Computed values

compound  symmetry  system  experimental value  theory  remark  result
Au2CuAl  Fm-3m  -  -  r2SCAN  -  magnetic moment 0.00 μB per atom
BaSn2Bi  Cmcm, No. 63  -  -  r2SCAN  -  magnetic moment 0.00 μB per atom
SrIn2P2  R-3m  -  -  r2SCAN  -  electron effective mass 0.11 electron masses
CsSnI3  P4/mbm  -  -  r²SCAN+rVV10  -  theoretical Kane energy of the transition across the least direct gap 3.40 eV
LaMg2Cd  Fm-3m, No. 225  -  -  PBE  -  magnetic moment 0.00 μB per atom
Sm2Hf2O7  Fd-3m, No. 227  -  -  r2SCAN  -  volume 13.5 Å³ per atom
MgSc6S8  P63mc, No. 186  -  -  r2SCAN  -  density 3.21 g/cm³; energy above competing phases 25 meV/atom; cohesive energy 5.41 eV/atom; states at Fermi level 0.28 per eV per atom
HgHfF6  I4/m  gap: own, wavelength: 589, thickness: 500  -  r²SCAN with independent particles and r²SCAN's gap, at 589 nm  -  refractive index at 589 nm, if that lies below the direct gap 1.53; birefringence at 589 nm, if that lies below the direct gap 0.000
ScTaS4  P2/m, No. 10  -  -  optB86b-vdW  -  magnetic moment 0.00 μB per atom
BiAsTe2S  P3m1, No. 156  -  -  r2SCAN  -  electronic permittivity 22.30
γ-GaSe  R3m, No. 160  -  GaSe (phase not stated): electronic permittivity 7 (single crystal, optical dielectric constant)  an independent-particle absorption spectrum (r²SCAN, shifted to HSE06's gap)  -  photon energy at which absorption reaches 1 per μm 2.25 eV; electronic permittivity by independent particles 6.79; spread of the onset of absorption between polarisations 1.12 eV; theoretical height of the onset of absorption above the band gap 0.27 eV
M'-YTaO4  P2/c, No. 13  -  optical gap 5.1 eV (at an unstated temperature, from absorption and luminescence, on a powder); YTaO4 (C2/c): optical gap 5.0 eV (single crystal, absorption edge from Tauc plots of polarized transmittance); YTaO4 (M' monoclinic, P2/c): density 7.55 g/cm³ (lightly doped phosphor)  HSE06  -  theoretical least direct gap 6.15 eV; theoretical band gap with spin-orbit coupling 5.74 eV; density 7.53 g/cm³; energy above competing phases -61 meV/atom
LiLaSn  F-43m, No. 216  -  -  r2SCAN  -  density 5.43 g/cm³; energy above competing phases 153 meV/atom; cohesive energy 3.56 eV/atom; states at Fermi level 0.11 per eV per atom
Hf2Ni3Bi3  Imm2  -  -  LDA  -  density 11.71 g/cm³; states at Fermi level 0.48 per eV per atom
PtSe2  Fd-3m, No. 227  -  PtSe2 (P-3m1): density 9.53 g/cm³  r2SCAN  -  density 8.18 g/cm³; energy above competing phases -112 meV/atom; cohesive energy 4.04 eV/atom
Nb3CP2  P63/mmc, No. 194  -  -  r²SCAN+rVV10, from the Fermi surface  -  mean plasma frequency 3.77 eV
Na2ZnSn5  I-42d  -  -  HSE06  -  theoretical least direct gap 0.34 eV
ScTi2B6  P6/mmm, No. 191  -  -  r2SCAN  -  magnetic moment 0.00 μB per atom
NaCu3Se2  C2/m  -  -  r2SCAN  -  formation energy -0.45 eV per atom
CaMgHg  Pnma, No. 62  -  -  r2SCAN  -  volume 25.9 Å³ per atom
Rb2CN2  C2/m, No. 12  -  -  r²SCAN+rVV10  -  magnetic moment 0.00 μB per atom
K4Zn4BiP3  Cm, No. 8  -  -  r²SCAN+rVV10  -  formation energy -0.49 eV per atom
Ba2Cu2ZrS5  C2/m, No. 12  -  -  r²SCAN+rVV10  -  lowest optical vibration at Γ 59 cm⁻¹; highest vibration at Γ, with the longitudinal shift 344 cm⁻¹; mean frequency of the polar vibrations 90 cm⁻¹
Ra2AcTaO6  R-3  -  -  a calculation of effective masses (r²SCAN on HSE06's structure, without spin-orbit coupling)  -  hole mass in the lightest direction 1.63 mₑ; hole mass in the heaviest direction 1.99 mₑ; holes' distance to the next band at their edge 0.15 eV; electrons' least distance to the next band, among the states near their edge 0.90 eV; holes' least distance to the next band, among the states near their edge 0.00 eV
Na3Al(PO4)2  R3, No. 146  -  -  PBEsol  without LO-TO splitting  highest zone-center phonon 1206 cm⁻¹
K7TaAs4  Pmn21, No. 31  -  -  r²SCAN+rVV10  -  lowest optical vibration at Γ 44 cm⁻¹; top vibration frequency 253 cm⁻¹
Li2GeI4  Imma, No. 74  -  -  r2SCAN  -  volume 33.3 Å³ per atom
sulvanite-type Cu3VTe4  P-43m, No. 215  temperature: 300  -  r2SCAN  -  lattice thermal conductivity in its best direction at 300 K by the Boltzmann equation in r2SCAN 6.36 W/(m K); mean lattice thermal conductivity with one isotope of each element at 300 K by the Boltzmann equation in r2SCAN 6.50 W/(m K); share of the heat-carrying phonons' scattering that is by four-phonon collisions at 300 K by the Boltzmann equation in r2SCAN 12 %; free path beyond which half of the heat is carried at 300 K by the Boltzmann equation in r2SCAN 100.2 nm
ZnBr3Cl  Pmma, No. 51  -  -  r²SCAN+rVV10  -  volume 29.2 Å³ per atom
CsPbF3  R3c  -  -  HSE06  -  theoretical least direct gap 4.79 eV
HoAuCd  P-62m, No. 189  -  -  PBEsol, at 300 K with vibrations  -  volume at 300 K with vibrations by PBEsol 21.81 Å³ per atom
Cs2GeF6  P-3m1, No. 164  -  -  r2SCAN  -  magnetic moment 0.00 μB per atom